Computed values

When a neutral arsenic vacancy (next to 1 Ga and 3 In) in InGaAs2 [I-42m] (32-atom cell, from the pure elements) is calculated with HSE06 hybrid DFT (remark: doubtful: it includes the strain energy of another functional's geometry), the defect formation enthalpy ΔHf is 2.82 eV.
We ran DFT (PBEsol) on a neutral Co-on-Pt antisite in Ca2CoPtN [P4/mmm] (30-atom cell, from the pure elements) and found that its defect formation enthalpy ΔHf is 2.59 eV.
When the (11-20) surface plane of Ru2Ir2Co [R3m] (6.7 Å film) is calculated with DFT (PBEsol), the surface energy σ is 3.22 J/m2.
We ran DFT (PBEsol) on CsScS2 [P63/mmc] and found that its G_VRH is 30.76 GPa, its E_Hill is 76.79 GPa, its elastic stiffness c11 is 87.90 GPa, its elastic stiffness c12 is 30.27 GPa and its elastic stiffness c13 is 28.15 GPa.
We ran PET-OMat-S (machine-learned potential) on Ta2TeSe2 [Pm] and found that its elastic Debye temperature θD is 187.6 K.
We ran r2SCAN+D3(BJ)-ATM on the (010) surface of Ag2CuAl4 [Imm2] (9.6 Å film) (remark: doubtful: the cell's symmetry or starting geometry may have kept it from a lower structure) and found that its work function Φ is 4.39 eV.
When the (110) surface plane of CaY4Rh5 [P4/mmm] (9.6 Å film) is calculated with DFT (PBEsol), the surface energy σ is 1.40 J/m2.
When the (100) surface plane of RhPtNi2 [I-4m2] (7.3 Å film) is calculated with TASK, the total magnetic moment per atom is 0.86 μ_B/atom.
When the (11-20) surface plane of BiSF [P63mc] (6.0 Å film) is calculated with r2SCAN+rVV10, the IP is 5.79 eV.
We ran DFT (PBEsol) on Na2LaYTe4 [P2/m] and found that its mean interatomic distance between tellurium and its 6 nearest neighbouring atoms is 3.179 Å.
When Hg2SSe [I-42d] is calculated with PET-OMAD-S (machine-learned potential), the G_VRH is 14.05 GPa, the E_Hill is 38.77 GPa, the elastic stiffness c11 is 63.21 GPa, the elastic stiffness c12 is 48.93 GPa, the elastic stiffness c13 is 49.07 GPa and the elastic stiffness c33 is 63.49 GPa.
We ran PET-MAD-S 1.6+D3(BJ) (machine-learned potential) on CsBF4 [Pnma] and found that its enthalpy of formation is -3.30 eV/atom. In experiments on CsBF4 (Pnma), the formation enthalpy is -1888 kJ/mol (298.15 K, National Bureau of Standards critical evaluation of thermochemical measurements).
When LaSeS [Cm] is calculated with DFT (PBEsol), the conduction-band effective mass is 0.55 m₀.
We ran HLE17 on SmSeO3Cl [Pnma] and found that its max. atomic spin moment ms is 5.100 μ_B.
We ran DFT (PBEsol) on arsenic incorporated on the antimony sublattice in In4N2PSb [Amm2] (1 in 4) and found that its mean density of states in a window of roughly ±0.4 eV centred on EF is 0.182 states/eV per atom.
When the (110) surface plane of Y4RuNi3 [P4/mmm] (11.8 Å film) is calculated with r2SCAN+rVV10 (remark: doubtful: it includes the strain energy of another functional's geometry), the surface energy σ is 1.57 J/m2.
When a neutral silicon vacancy in Mg2SiTe4 [I-42m] (56-atom cell, from the pure elements) is calculated with MACE-MPA-0 (machine-learned potential), the defect formation enthalpy ΔHf is 2.90 eV.
When the (110) surface plane of Ca4PdIn [C2/c] (14.5 Å film) is calculated with HSE06 hybrid DFT (remark: doubtful: it includes the strain energy of another functional's geometry), the surface energy σ is 0.60 J/m2.
When the (101) surface plane of MgLa2P2 [P4/mbm] (10.6 Å film) is calculated with DFT (PBEsol), the surface energy σ is 1.47 J/m2.
We ran HISS on the (11-20) surface plane of CsRbZn2P2 [P-3m1] (10.2 Å film) and found that its IP is 3.89 eV.
We ran HSE06 hybrid DFT on Hf2Nb2TaTi3C8 [P1] and found that its calculated band gap is 0.00 eV.
We ran HSE06 hybrid DFT on AgCu5P [P4/mmm] and found that its mean density of states in a window of roughly ±0.4 eV centred on EF is 0.245 states/eV per atom.
We ran HSE06 hybrid DFT on the (11-20) surface plane of CsLuTe2 [R-3m] (4.4 Å film) and found that its calculated band gap is 2.97 eV.
When Fe4Co4Pt [Imm2] is calculated with HSE06 hybrid DFT, the mean density of states in a window of roughly ±0.4 eV centred on EF is 0.353 states/eV per atom, the spin polarisation in the vicinity of the Fermi level is -47.18 % and the max. atomic spin moment ms is 3.188 μ_B.